Calculated properties

Tl2SiBrI5 (I4mm) by DFT-r2SCAN → mean atomic volume 37.3 Å^3/atom
Ge4N8SiSn (R3m), +1% equibiaxial strain in (0001) by PW91 (remark: doubtful: the result may have an error that comes from the set-up or the analysis) → average electron effective mass 0.30 mₑ
ZrHfO4 (zirconium hafnium oxide) (P-4m2), under an applied pressure of 6 GPa by DFT (LDA) (remark: doubtful) → directionally averaged hole effective mass (harmonic mean) 1.666 mₑ
InCu3O2 (indium copper oxide) (P2), +1.2% equibiaxial strain in (001) by DFT (LDA) → mean atomic volume 14.6 Å^3/atom
TaNb3Sb4 (Pmm2) by PET-MAD-S 1.6 (machine-learned potential) → Hill-averaged shear modulus G_H 50.41 GPa, Young's modulus (Voigt–Reuss–Hill average) 132.1 GPa
AsI2RbSr2 (P-6m2) by PET-OMAD-S (machine-learned potential) → C44 15.56 GPa
CuCo2S4 (copper cobalt sulfide) (Fd-3m) by DFT (LDA) → mean atomic volume 14.1 Å^3/atom; vs lab value: volume = 15.14 Å³/atom (diffraction)
Ni-Cu-Al compound NiCu2Al2 (R3m) by EAM (force field) (remark: doubtful: it relaxed to a cell whose proportions differ from the given one's by over 8%) → Hill-averaged shear modulus G_H 24.75 GPa, Young's modulus (Voigt–Reuss–Hill average) 67.23 GPa, C11 117.7 GPa, C12 59.27 GPa, C13 53.35 GPa, C33 145.4 GPa
WSe2 (P63/mmc), on the lattice of WS2 by rev-vdW-DF2 → computed direct gap E_g,dir 1.374 eV; vs lab value: unstrained WSe2 (P63/mmc): smallest direct gap = 1.69 eV (0 K, reflectance of the A exciton)
AsIn2P (P3m1) by GFN1-xTB (tight binding) → mean atomic volume 27.2 Å^3/atom
InGa3N4 (indium gallium nitride) (P-4m2) by PBE+D3(BJ) (remark: doubtful: it includes the strain energy of another functional's geometry) → E_form -0.50 eV atom⁻¹
příbramite (CuSbSe2) (Pnma) by PBE+D3(BJ) → E_form -0.17 eV atom⁻¹; vs lab value: formation enthalpy = -98.49 kJ/mol (powder, 298 K, EMF)
W-Mo-Ni compound WMo2Ni2 (C2/m), uniaxially strained by -1% along [100] by DFT-PBE → DOS within ~0.2 eV of E_F 0.652 states/eV per atom, elastic strain energy 1.391 meV atom⁻¹, σ_uniaxial (tensile > 0) -3.351 GPa
zinc-blende AsGa, +1% equibiaxial strain in (001) by bond-order (force field) → elastic strain energy 1.720 meV atom⁻¹, half-trace of the in-plane stress tensor (compression negative) 1.203 GPa
CaAl2HfO6 (calcium aluminum hafnium oxide) (Imm2), under an applied pressure of 3 GPa by DFT-PBEsol → unit-cell parameter a 5.189 Å, unit cell dimension b 7.369 Å, length of lattice vector c 5.133 Å, density ρ 6.235 g/cm³, avg. NN distance r_NN 1.931 Å, minimum first-shell distance around Hf 2.058 Å
anatase TiO2 (I41/amd), at 3 GPa by PET-OMat-S (machine-learned potential) → mean atomic volume 11.5 Å^3/atom; vs lab value: TiO2 (I41/amd) at ambient pressure: volume = 11.36 Å³/atom (diffraction)
chalcopyrite CuGaSe2 by DFT-PBE → unit-cell parameter a 5.678 Å, length of lattice vector c 11.27 Å, density ρ 5.325 g/cm³, avg. NN distance r_NN 2.443 Å; vs lab value: a = 5.618 Å, density = 5.56 g/cm³ (chalcopyrite)
HfZr2TiO8 (C222), -2% uniaxial strain along [100] by DFT-r2SCAN → mean atomic volume 13.5 Å^3/atom
PtS4Se2Sn2, isolated sheet, +0.8% in-plane biaxial strain by DFT-r2SCAN → elastic strain energy 1.557 meV atom⁻¹, avg. in-plane σ_2D (tension > 0) 0.780 N/m
HfZrSe4 (hafnium zirconium selenide), isolated sheet, +2.4% in-plane biaxial strain by DFT-PBEsol → VBM depth below vacuum 5.74 eV
CN3Ti4 (Cmmm), -1% equibiaxial strain in (100) by PW91 → DOS within ~0.2 eV of E_F 0.363 states/eV per atom
Ge2SeTe, sheet, +3% biaxial strain in its plane by HSE06@PBE → VBM depth below vacuum 4.77 eV
WMoO6 (P4/mmm) by WC (remark: doubtful) → DOS within ~0.2 eV of E_F 0.073 states/eV per atom
ReMoO6 (rhenium molybdenum oxide) (P4mm) by PET-MAD-S 1.6 (machine-learned potential) → mean atomic volume 13.5 Å^3/atom